Calculated properties

Crystal  Symmetry  Case  Functional  Remark  Result  measured
C4H3N3  Pc  -  N12  doubtful  conduction-band effective mass 3.48 m_0  -
Li4ZnP2  R-3m  -  DFT (r2SCAN)  -  crystallographic density Dx 2.045 g/cc; average distance from each atom to its closest neighbor 2.394 Å; a-axis length 4.351 Å; unit cell dimension c 23.04 Å; average of the 2 shortest interatomic distances from the Zn site 2.191 Å  -
TiMoS2Se2  P3m1  -  HSE06+D3(BJ)  -  density of states N(E) averaged over approximately EF ± 0.2 eV 0.131 states/eV per atom  -
Ba2Rh2Zn  C2/c  -  PET-MAD-S 1.6 (machine-learned potential)  without LO-TO splitting  highest-frequency Γ mode without LO–TO splitting 194 cm-1  -
Ba4SbAsBr2  I-4m2  -  r2SCAN0  -  calculated minimum direct band gap 2.078 eV  -
Y9Al3SO2  P-3m1  +1.5% [0001] uniaxial strain, lateral dimensions fixed  HISS  -  density of states N(E) averaged over approximately EF ± 0.4 eV 0.597 states/eV per atom  -
SiH4  C2/c  under 2 GPa pressure  r2SCAN0  doubtful: the result may owe much to the strain of another method's geometry  power reflection coefficient at 589 nm 6.049 %; 589 nm refractive index 1.652; 193 nm refractive index 1.882  -
Cr6AgSe8  R-3  -  DFT (r2SCAN)  -  crystallographic density Dx 6.352 g/cc; average distance from each atom to its closest neighbor 2.404 Å; a-axis length 9.343 Å; unit cell dimension c 10.91 Å; average of the 9 shortest interatomic distances from the Cr site 2.472 Å  -
RbKCdO2  I4mm  -  DFT (LDA)  -  directional harmonic mean hole mass ⟨1/mh*⟩⁻¹ 2.081 m_0  -
CrSnS2  R-3m  spins parallel  PBEsol+SOC  -  calculated band-gap energy 0.0 eV  -
LaYNi4Ga2  P-6m2  +3.6% biaxial strain in the (0001) plane  hybrid DFT (HSE06)  -  cell volume per atom 18 Å³ per atom  -
Y3PdLi2  P4/mmm  -  DFT (PBEsol)  -  power reflection coefficient at 589 nm 53.00 %; 589 nm refractive index 1.843; extinction coefficient k at 589 nm 2.757; 193 nm refractive index 1.085; extinction coefficient k at 193 nm 1.720  -
Ti3MoAl2  Cmmm  on the lattice of Ti3MoGa2  r2SCAN+SOC  -  density of states N(E) averaged over approximately EF ± 0.2 eV 0.404 states/eV per atom  -
PbTe  Pm-3m  under 1.5 GPa pressure  hybrid DFT (HSE06)  -  density of states N(E) averaged over approximately EF ± 0.2 eV 0.450 states/eV per atom; average electron speed at the Fermi level 6.958 10⁵ m/s  -
WFeB2  Pnma  -  DFT (r2SCAN)  -  d_max from Fe to its first coordination shell 2.063 Å  -
BaAu2Ge  P63/mmc  on the lattice of BaNi2Ge  HISS  -  density of states N(E) averaged over approximately EF ± 0.2 eV 0.323 states/eV per atom  -
Rh10SiGe5  Pm  -  DFT (r2SCAN)  -  a-axis length 5.471 Å; length of lattice vector b 3.926 Å; unit cell dimension c 10.47 Å; crystallographic density Dx 10.49 g/cc; average distance from each atom to its closest neighbor 2.412 Å; β (conventional cell) 90.02 deg  -
LaRuOsSi2  I-4m2  -  hybrid DFT (HSE06)  -  calculated band-gap energy 0.0 eV  -
TiRuAl2  F-43m  +2.25% biaxial strain parallel to (111)  vdW-DF-C09  doubtful: the gap is so narrow that the bands may be inverted  conduction-band effective mass 0.37 m_0  -
SiGe  P-6m2  -1.5% biaxial strain parallel to (10-10)  DFT (PBEsol)  without LO-TO splitting  highest-frequency Γ mode without LO–TO splitting 476 cm-1  Si0.5Ge0.5 (diamond-type random alloy, Fd-3m): highest zone-centre phonon 490 cm⁻¹ (film, 300 K, Raman scattering)
MgAg2SnSe4  I-42m  -  DFT (PBEsol)  -  cell volume per atom 27 Å³ per atom  -
tetragonal CaTiO3 perovskite  -  -4.5% biaxial strain in (001), no Poisson relaxation  DFT (r2SCAN)  -  E_strain 67.52 meV/atom; average in-plane stress (tensile positive) -23.22 GPa  -
Mo3Mg  Pm-3n  -  PET-OMat-S (machine-learned potential)  -  cell volume per atom 16 Å³ per atom  -
PtLi  Pmmn  -  SevenNet-l3i5 (machine-learned potential)  -  cell volume per atom 15 Å³ per atom  PtLi (P-6m2): volume 13.62 Å³/atom (diffraction)